DFT results

Crystal	Symmetry	System	Method	Remark	Result	observed
GaAl4Sb5	I-4m2	-	PBEsol	doubtful	orientationally averaged electronic relative permittivity εr,∞ 13.67; static refractive index n(0) averaged over directions 3.697	-
pyrochlore lutetium titanate	-	-1% uniaxial strain along [001]	r2SCAN	-	orientationally averaged electronic relative permittivity εr,∞ 5.475; static refractive index n(0) averaged over directions 2.340; birefringence (ne − no) -0.011	-
LuScAu2O6	P2/m, No. 10	-	r2SCAN	doubtful	orientationally averaged electronic relative permittivity εr,∞ 6.718; static refractive index n(0) averaged over directions 2.592	-
ordered Cs0.5Na0.5MgAs	P4mm, No. 99	-	PBEsol	doubtful	orientationally averaged electronic relative permittivity εr,∞ 7.581; static refractive index n(0) averaged over directions 2.753	-
Rb2LiIrI6	P-3m1, No. 164	-	PBEsol	-	orientationally averaged electronic relative permittivity εr,∞ 4.246; static refractive index n(0) averaged over directions 2.061	-
CsRbSn2O3	R-3m, No. 166	at 3 GPa	r2SCAN	doubtful: two programs disagree under PBEsol	orientationally averaged electronic relative permittivity εr,∞ 4.747; static refractive index n(0) averaged over directions 2.179	-
zinc-blende ZnSe	-	-3% uniaxial strain along [001]	LDA	doubtful	orientationally averaged electronic relative permittivity εr,∞ 7.490; static refractive index n(0) averaged over directions 2.737	unstrained ZnSe (F-43m): electronic permittivity = 6.2; unstrained ZnSe (zincblende, F-43m): refractive index = 2.66 (wavelength within 546-633 nm)
ordered Cs0.5Rb0.5AuBrF2	Cm, No. 8	-	PBEsol	doubtful	orientationally averaged electronic relative permittivity εr,∞ 2.826; static refractive index n(0) averaged over directions 1.681	-
Cu3VS3Te	R3m	-	PBEsol	doubtful	orientationally averaged electronic relative permittivity εr,∞ 8.889; static refractive index n(0) averaged over directions 2.981	-
ordered Cs0.5Rb0.5MgSb	P4mm, No. 99	-	PBEsol	doubtful	orientationally averaged electronic relative permittivity εr,∞ 7.821; static refractive index n(0) averaged over directions 2.797	-
Rb2PdS2	Immm, No. 71	-	PBEsol	-	orientationally averaged electronic relative permittivity εr,∞ 5.725; static refractive index n(0) averaged over directions 2.393	-
K3PbSe3	C2/m	-	r2SCAN	doubtful	orientationally averaged electronic relative permittivity εr,∞ 5.089; static refractive index n(0) averaged over directions 2.256	-
Zr5Sn3O16	P1, No. 1	-	PBEsol	-	orientationally averaged electronic relative permittivity εr,∞ 5.497; static refractive index n(0) averaged over directions 2.345	-
RbBrF2	P63/mmc, No. 194	-	PBEsol	-	orientationally averaged electronic relative permittivity εr,∞ 2.178; static refractive index n(0) averaged over directions 1.476; birefringence (ne − no) 0.201	-
ordered Sr0.5Ca0.5AlSiO4F	C2, No. 5	-	r²SCAN+D3(BJ)-ATM	-	orientationally averaged electronic relative permittivity εr,∞ 2.791; static refractive index n(0) averaged over directions 1.671	-
TlIn3H4S4	P1, No. 1	-	r²SCAN+D3(BJ)	-	orientationally averaged electronic relative permittivity εr,∞ 4.800; static refractive index n(0) averaged over directions 2.191	-
CsLaPbF6	P3, No. 143	-	LDA	-	orientationally averaged electronic relative permittivity εr,∞ 3.008; static refractive index n(0) averaged over directions 1.734; birefringence (ne − no) 0.023	-
Cs2LiAlH6	P-3m1, No. 164	-	r2SCAN	-	orientationally averaged electronic relative permittivity εr,∞ 3.159; static refractive index n(0) averaged over directions 1.778; birefringence (ne − no) -0.004	-
ZnBiS2Cl	C2/m	-	r2SCAN	-	orientationally averaged electronic relative permittivity εr,∞ 7.718; static refractive index n(0) averaged over directions 2.778	-
FrCsAgGaF6	F-43m, No. 216	-	r2SCAN	-	orientationally averaged electronic relative permittivity εr,∞ 2.579; static refractive index n(0) averaged over directions 1.606; birefringence (ne − no) 0.000	-
chalcopyrite cadmium silicon phosphide	-	+3.6% uniaxial strain along [110]	PBEsol	doubtful	orientationally averaged electronic relative permittivity εr,∞ 11.20; static refractive index n(0) averaged over directions 3.346	unstrained CdSiP2 (I-42d): refractive index = 3.414 (at 632.8 nm, in the basal plane, 300 K)
Mg2Cd4S3Se3	P3m1, No. 156	at 4.5 GPa	PBEsol	doubtful	orientationally averaged electronic relative permittivity εr,∞ 5.926; static refractive index n(0) averaged over directions 2.434	-
Ba2TiPtO6	Fm-3m	-	PBEsol	doubtful	orientationally averaged electronic relative permittivity εr,∞ 7.672; average lattice thermal conductivity at 300 K 6.944 W/(m·K); average κL at 300 K (isotopically pure) 6.974 W/(m·K); static refractive index n(0) averaged over directions 2.770	-
AgAl3As2Te2	P-4m2	+1.6% biaxial strain in the (100) plane	r2SCAN	doubtful	orientationally averaged electronic relative permittivity εr,∞ 8.060; static refractive index n(0) averaged over directions 2.839	-